First-principles data

compound & symmetry & system & functional & remark & net magnetization [μB/atom] & measured \\
\hline
trigonal Al2 Fe3 Si1 & P$\bar{3}$m1 & - & PBEsol & - & 0.15 & - \\
CMn2 & P-3m1 & - & MS0 & - & 1.66 & - \\
pyrite-type nickel(II) fluoride & - & tetrahedral magnetic structure & PBEsol+U & - & 0.00 & - \\
Y2PdMn3Sn4 & P-4m2 & - & AM05 & - & 1.09 & - \\
triclinic Cu1 Mn1 O2 & P$\bar{1}$ & uniaxial strain ε = -1% along [100] & PBEsol+U & - & 0.00 & - \\
D022 VPt$_{3}$ & I4/mmm & +1.5% (100) biaxial strain & PBEsol & - & 0.13 & unstrained VPt3 (I4/mmm): saturation moment per atom = 0.025 μB (4.2 K, high-field magnetization to 150 kOe) \\
monoclinic Ba2 La1 O6 Rh1 & C2/m & - & PBEsol & - & 0.20 & - \\
GdH3 & P63/mmc & +1% biaxial strain in the (0001) plane & HSE06 & - & 1.75 & - \\
rhombohedral Cr1 F6 Ni1 & R$\bar{3}$ & - & PBEsol & - & 0.00 & - \\
rhombohedral Br1 Eu2 P1 & R$\bar{3}$m & uniaxial strain ε = -1% along [11$\bar{2}$0] & PBEsol & - & 3.47 & - \\
PtFe15 & Pm-3m & - & OFR2 & - & 2.32 & - \\
W3Cr3C2N4 & P3m1 & on the lattice of Nb3Cr3C2N4 & r2SCAN & - & 0.58 & - \\
Li2ReO3 & R-3c & - & N12 & not the ground state & 0.12 & - \\
monoclinic Mn1 Os1 Si2 & P2$_{1}$ & under 12 GPa & r2SCAN & - & 0.25 & - \\
trigonal Fe6 N1 & P$\bar{3}$1m & - & OFR2 & - & 1.84 & - \\
orthorhombic Cr3 Fe5 & Cmmm & - & r2SCAN & doubtful & 0.77 & - \\
hexagonal FeGe & P6/mmm & -3% uniaxial strain along [0001] & r2SCAN+SOC & - & 1.08 & unstrained FeGe (cubic B20, P213): saturation moment per atom = 0.5 μB \\
InMnVF6 & P312 & - & rMS-RPBEl & - & 0.78 & - \\
TiCo5 & Cm & -0.75% biaxial strain in the (010) plane & r2SCAN & doubtful: a reported test of magnetic order or of stability may not show what is said of it & 1.06 & - \\
CsCuCoS2 & I-4m2 & +4.5% uniaxial strain along [001], other dimensions held & PBEsol & - & 0.54 & - \\
tetragonal Co2 Ga2 Ir1 Mn2 Pd1 & P$\bar{4}$m2 & - & PBEsol & - & 1.13 & - \\
monoclinic Fe1 In1 O8 Ta2 & Cm & - & N12 & - & 0.42 & - \\
Fe3B2 & P4/mbm & at 6 GPa & PBEsol+SOC & - & 0.97 & - \\
monoclinic Mo1 O5 P1 & C2/c & - & HSE06 & - & 0.14 & - \\